crystal & space group & system & experiment & method & volume [Å³/atom] \\
\hline
CuAlSe$_2$ (copper aluminum diselenide) & P4$_2$/m & (001) plane strained biaxially by +0.75% & unstrained CuAlSe2 (I-42d): volume 21.54 Å³/atom (diffraction) & r²SCAN+rVV10 & 25 \\
Ni3Al & I4/mmm & - & - & LDA & 11 \\
BaPb$_3$O$_4$ & I4mm & ε_[100] = -0.75%, uniaxial & - & r²SCAN+rVV10 & 20 \\
BaRuIrGe$_2$ & F222 & - & - & HSE06 & 21 \\
Cu$_2$Co$_2$PtNi & P4/mmm & (001) plane strained biaxially by +1% & - & EAM (force field) & 12 \\
Na$_3$Br$_2$Cl & Cmcm & - & - & LDA & 23 \\
MgAu$_2$SiTe$_4$ & I$\bar{4}$2m & - & - & PET-OMat-S (machine-learned potential) & 31 \\
Li$_2$NbAsO$_6$ & R$\bar{3}$ & - & - & SevenNet-0 (machine-learned potential) & 10 \\
tetragonal InGaAl2N4 & #111 & - & - & r2SCAN & 12 \\
TaW$_2$Ti & Pm & - & - & r2SCAN & 16 \\
Mg$_5$PdSn & P4/mmm & - & - & r²SCAN+SOC & 21 \\
Ta3Au & Cmmm & - & Ta3Au (Pm-3n): volume 17.78 Å³/atom (diffraction) & LAK & 19 \\